DFT results

| crystal | space group | functional | calculated band gap [eV] | experiment |
|---|---|---|---|---|
| SiTeS | P21/c | HSE | 2.67 | - |
| Mg₅Bi₂Sb₈ | I4₁22 | HSE | 1.17 | - |
| zircon ThGeO₄ | - | HSE | 5.82 | - |
| ZnInGaGeN₄ | I4̄ | HSE | 1.93 | - |
| Rb₂NaSbSe₂S₂ | Fmm2 | DD-r²SCANH with spin-orbit coupling | 3.57 | - |
| red ZnP₂ | - | r²SCANh | 2.16 | band gap = 2.21 eV (optical spectra) |
| CaCl₂ | Fm3̄m | PBE0 | 7.04 | CaCl2 (Pnnm): band gap = 10.5 eV (single crystal, XPS and quantum yield) |
| Lu4B6O15 | R3 | HSE | 6.59 | - |